A free-standing 2D crystal of Hf2S6Zr (biaxially strained in plane by +1%) was studied in rev-vdW-DF2, where its calculated direct band gap equals 1.347 eV.
A free-standing 2D crystal of MgO2Pb (biaxially strained in plane by +3%) was studied in rSCAN, where its calculated direct band gap equals 3.596 eV.
AlAs6B5 (#6) was studied in HSE06@PBE, where its calculated direct band gap equals 1.395 eV.
Within PBEsol0, MgHfO3 (magnesium hafnate) (#99) (lattice parameters set to MgTiO3 values) is found to have a calculated direct band gap of 4.831 eV.
rock-salt CsF (Fm-3m) was studied in GW (G0W0@LDA), where its calculated direct band gap equals 8.564 eV.
Within HSE06@PBE, ordered MoS0.5Se1.5 (#156) is found to have a calculated direct band gap of 1.629 eV.
wurtzite FH4N was studied in PBE0, where its calculated direct band gap equals 8.952 eV.
Within HSE06, TiGeO4 (P-4m2) (at 8 GPa) is found to have a calculated direct band gap of 3.694 eV.
Within HSE06@PBE, GeN4SiSn (#6) ([010]–[001] shear strain: +1.8%) is found to have a calculated direct band gap of 2.889 eV.
BaO6PbZr2 (#25) was studied in r²SCAN, where its calculated direct band gap equals 4.156 eV.
Al3As2Sb (#44) ([100] axis strained uniaxially by +2.4%) was studied in HSE06, where its calculated direct band gap equals 1.859 eV.
AlGaN6Sc4 (#12) (+1.6% (001) biaxial strain) was studied in PBEsol0, where its calculated direct band gap equals 3.330 eV.
Within r²SCAN, orthorhombic strontium zirconate (#62) ([010] axis strained uniaxially by -3%) is found to have a calculated direct band gap of 4.276 eV.
Within PBEsol, a free-standing 2D crystal of InS (indium monosulfide) is found to have a calculated direct band gap of 2.005 eV.
ordered Si0.5Ge0.5O2 (#65) was studied in PBEsol, where its calculated direct band gap equals 2.546 eV.
Cl2La2P2Sr (#9) was studied in PBE, where its calculated direct band gap equals 1.167 eV.
Pb2ZnS2Se (P3m1) was studied in PBE, where its calculated direct band gap equals 0.727 eV.
ordered MoS1.75Se0.25 (#8) was studied in HSE06@PBE, where its calculated direct band gap equals 1.946 eV.
LiGaC (P63/mmc) was studied in HSE06, where its calculated direct band gap equals 2.208 eV.
Within BLYP+D3(BJ), B3N2P (#44) (uniaxially strained by +1.6% along [100], zero transverse strain) is found to have a calculated direct band gap of 1.373 eV.
CdIMgP (#156) was studied in PBEsol+D3(BJ), where its calculated direct band gap equals 0.613 eV.
In experiments on PbS0.5Se0.5 (alloy, Fm-3m), the band gap is 0.33 eV (300 K). Within PBE0@PBE, ordered PbS0.5Se0.5 (#38) is found to have a calculated direct band gap of 1.912 eV.
Within PBEsol, BaSrNCl (R3m) (on the lattice of BaSrNBr) is found to have a calculated direct band gap of 1.648 eV.
AlAs3Ga2 (#156) (-0.8% (10-10) biaxial strain) was studied in GW (G0W0@PBE), where its calculated direct band gap equals 1.251 eV.